With r2SCAN meta-GGA, we obtain for cubic O$_{3}$SrV (space group Pm-3m, cubic) a shear modulus of 114 GPa and a Young's modulus of 287 GPa. When it is measured, the shear modulus is 90 GPa and the Young's modulus is 224 GPa.